Simulation summary

Compound	Space group	System	Method	Remark	Atomic volume [Å³/atom]	measured
monoclinic BaSrHf3Se8 (barium strontium hafnium selenide)	Cm	-	r²SCAN+D3(BJ)	-	29.4	-
K2TlInO4	P2/m	-	PBEsol	-	15.0	-
monoclinic Si2S3O	C2	-	PBEsol	-	20.2	-
tetragonal AgCuInGaTe4	I-4	-	r²SCAN	-	30.5	-
B1 cadmium sulfide	-	biaxial ε∥ = +1%, (110) plane	HSE06	-	20.5	unstrained CdS (F-43m): volume = 24.81 Å³/atom (diffraction)
N2SeS2O2	C2/c	-	HSE06+D3(BJ)	-	17.9	-
GaAl3N4	C2/m	at 12 GPa	r²SCAN	-	8.2	-
orthorhombic intermetallic Mg2CdPt3Zn2	Immm	-	r²SCAN+rVV10	-	15.4	-
cubic intermetallic HfIrCoAl	F-43m	-	r²SCAN	-	14.8	-
Y4ZnAl3	P4/mmm	-	PBEsol	-	22.5	-
tetragonal intermetallic SrCaZn	P4/nmm	-	HSEsol	-	34.8	-
orthorhombic Sr4SSe3	Pmmm	-	PET-MAD-S 1.6+D3(BJ) (machine-learned potential)	-	29.5	-
orthorhombic intermetallic Mg3InSc4Ni2	Amm2	-	HSE12s	-	20.0	-
monoclinic ZrPtS3Se	Cm	-	r²SCAN+D3(BJ)	-	21.5	-
trigonal Sn3Se4Te2	P-3m1	[11-20] axis strained uniaxially by +1.6%	HSE06+D3(BJ)	-	26.4	-
hexagonal Lu3ScB8 (lutetium scandium boride)	P6/mmm	biaxial ε∥ = +2%, (11-20) plane	r²SCAN	-	11.2	-
tetragonal intermetallic TaPd	P4/mmm	-	EAM (force field)	doubtful: it relaxed to a cell whose proportions differ from the given one's by over 8%	16.7	-
orthorhombic BeHg3S2Se2	Fmm2	-	TM	-	23.8	-
YPd2Sn	Fm-3m	at 7.5 GPa	SOGGA	-	17.6	YPd2Sn (Fm-3m) at ambient pressure: volume = 18.81 Å³/atom (diffraction)
OsPt2	P-3m1	-	HSE06	-	14.6	-
Ti3Co2Cu3	P-62m	-	r²SCAN	-	13.2	-
Heusler Co2MnSb	-	at a pressure of 6 GPa	SCAN+rVV10	-	12.8	-
tetragonal BeZnGe2N4	I-4	at a pressure of 1.5 GPa	PBEsol	-	10.1	-
monoclinic Ag2Bi2SeTe3	C2/m	-	r²SCAN	-	28.7	-
orthorhombic ThTeF2	Pmmn	[001] axis strained uniaxially by -2.4%	OFR2	-	18.8	-
tetragonal intermetallic MoPt4	I4/m	biaxial ε∥ = -0.5%, (001) plane	r²SCAN	-	15.1	-
rhombohedral YCd2SbO6	R3	-	SevenNet-0 (machine-learned potential)	-	13.7	-
trigonal Ta2W3CN4	P3m1	-	r²SCAN+D3(BJ)	-	10.4	-
tetragonal LaRhAl4Si2 (lanthanum rhodium aluminum silicide)	P4/mmm	-	MS2	-	17.9	-
tetragonal beryllium oxide	P4_2/mnm	biaxial ε∥ = +3%, (110) plane	MACE-MPA-0 (machine-learned potential)	-	7.5	unstrained BeO (P42/mnm): volume = 6.97 Å³/atom (diffraction)
monoclinic RhCuTe4 (rhodium copper telluride)	P2/m	at a pressure of 4 GPa	PBEsol	-	22.2	-
Mg4LaGa3	P4/mmm	-	HISS	-	22.7	-